DFT results

| compound | space group | system | method | remark | result | experiment |
|---|---|---|---|---|---|---|
| trigonal BAlAsN | P3m1, No. 156 | - | PET-OMat-S (machine-learned potential) | - | C44 65.42 GPa; Poisson's ratio νH in the Hill approximation 0.217; polycrystalline longitudinal sound velocity 7.985 km/s; polycrystalline shear wave velocity 4.798 km/s; Debye temperature (elastic) 677.5 K | - |
| orthorhombic Sb₂Te₃ | Pnma, No. 62 | - | r²SCAN+D3(BJ) | - | a 13.01 Å; lattice parameter b 4.240 Å; c-axis length 12.16 Å; mass density 6.206 g/cm^3; mean NN distance 2.873 Å; min. NN distance for Sb 2.815 Å | Sb2Te3 (R-3m): density 6.57 g/cm³ |
| monoclinic CaHfNi₄Si₄ | C2/m, No. 12 | - | DFT (PBE) | - | computed energy band gap 0.00 eV | - |
| Hf4VCr2N7 | C2/m | - | MACE-MPA-0 (machine-learned potential) | without LO-TO splitting | ω_max(Γ) 535 cm⁻¹ | - |
| InCu7O4 | C2/m | +2.25% biaxial strain in the (001) plane | DFT (PBEsol) | - | computed minimum vertical band gap 0.567 eV | - |
| WMoS2Se2 | P-6m2 | -0.5% uniaxial strain along [1-100] | GFN1-xTB (tight binding) | doubtful: it relaxed to a cell whose proportions differ from the given one's by over 8% | hole effective mass (harmonic mean over directions) 1.089 mₑ; strain energy 0.236 meV per atom; uniaxial stress σ (positive in tension) -0.823 GPa | - |
| ZrTa2C3 | P21/m | - | PET-OMAD-S (machine-learned potential) | - | atomic volume 11.4 Å^3/atom | - |
| tetragonal CrReS₆ | P4/m, No. 83 | - | DFT (PBEsol) | - | mass density 4.725 g/cm^3; mean NN distance 2.162 Å; a 5.819 Å; c-axis length 4.468 Å; average nearest-neighbor distance at the 6-coordinate Cr site 2.246 Å | - |
| tetragonal Mg₂ZrTiO₆ | P4mm, No. 99 | - | DFT (PBEsol) | - | mass density 3.589 g/cm^3; mean NN distance 1.918 Å; a 5.362 Å; c-axis length 4.566 Å; average nearest-neighbor distance at the 12-coordinate Mg site 2.704 Å | - |
| monoclinic In₂GaYN₄ | Pm, No. 6 | at 6 GPa | DFT (PBEsol) | - | atomic volume 14.3 Å^3/atom | - |
| wurtzite InP | P6₃mc, No. 186 | shear strain of +2.25% between the [112̄0] and [11̄00] directions | Vashishta (force field) | - | wavenumber of the lowest-lying optical phonon at the Brillouin zone centre (negative if imaginary) 71.69 cm⁻¹ | - |
| MgSiO₃ ilmenite | - | (0001) in-plane biaxial strain of -3% | DFT (r2SCAN) | - | atomic volume 8.3 Å^3/atom | unstrained MgSiO3 (R-3): volume 8.75 Å³/atom (diffraction) |
| pseudocubic CdIn₂Se₄ | - | shear strain of +6.75% between the [110] and [001] directions | HSE06@PBE | - | computed energy band gap 1.50 eV | unstrained CdIn2Se4 (α, P-42m): band gap 1.51 eV (300 K, indirect, absorption) |
| Zn4InScO7 | P63/mmc | - | SevenNet-l3i5 (machine-learned potential) | - | wavenumber of the lowest-lying optical phonon at the Brillouin zone centre (negative if imaginary) 27.20 cm⁻¹ | - |
| Pt3PdGe2Si2 | Pm | +1.6% uniaxial strain along [001] | DFT (r2SCAN) | - | a 5.675 Å; lattice parameter b 3.602 Å; c-axis length 6.188 Å; mass density 11.72 g/cm^3; mean NN distance 2.437 Å; minimum distance from Ge to its nearest neighbors 2.487 Å | - |
| β-InSe | - | P63/mmc starting geometry | hybrid DFT (HSE06) | - | computed minimum vertical band gap 1.114 eV | band gap 1.34 eV (single crystal, 17 K, optical absorption edge) |
| TiV2 | Fd-3m | -0.75% uniaxial strain along [111] | DFT (r2SCAN) | - | a 7.096 Å; mass density 5.567 g/cm^3; mean NN distance 2.643 Å; minimum distance from Ti to its nearest neighbors 2.930 Å; longest Ti bond length in the first coordination shell 3.083 Å; average Poisson strain 0.441 % | - |
| trigonal GeSi₂ | P3m1, No. 156 | [0001] axis strained uniaxially by -3% | Tersoff (force field) | - | atomic volume 20.5 Å^3/atom | - |
| WMo3S8 | Imm2 | +1.6% biaxial strain in the (010) plane | GFN1-xTB (tight binding) | doubtful: it relaxed to a cell whose proportions differ from the given one's by over 8% | computed energy band gap 0.77 eV | - |
| trigonal GeSi₅C₆ | P3m1, No. 156 | in the SnSi₅C₆ lattice | PET-OMAD-S+D3(BJ) (machine-learned potential) | - | shear modulus (VRH average) 162.1 GPa; aggregate Young's modulus Y (VRH) 369.0 GPa; C11 408.2 GPa; C12 77.08 GPa; C13 30.36 GPa; C33 439.1 GPa | - |
| tetragonal La₂Sb | I4/mmm, No. 139 | (001) in-plane biaxial strain of -0.8% | DFT (PBEsol) | - | a 4.536 Å; c-axis length 18.10 Å; mass density 7.127 g/cm^3; mean NN distance 3.269 Å; minimum distance from Sb to its nearest neighbors 3.299 Å; longest Sb bond length in the first coordination shell 3.364 Å | unstrained La2Sb (I4/mmm): a = 4.626, c = 18.06 Å (powder, 298 K, X-ray diffraction), density 6.87 g/cm³ (298 K, X-ray density) |
| HfMoS4 | P-6m2 | - | DFT-LDA | doubtful | electronic density of states near the Fermi level (within about 0.2 eV) 0.146 states/eV per atom | - |
| trigonal Zr₂Si₄C₃Ge₃ | P3m1, No. 156 | - | DFT (PBE) | doubtful: it includes the strain energy of another functional's geometry | enthalpy of formation 0.13 eV atom⁻¹ | - |
| trigonal TiSnS₄ | P3m1, No. 156 | - | PET-OMAD-S+D3(BJ) (machine-learned potential) | - | compression modulus 49 GPa | - |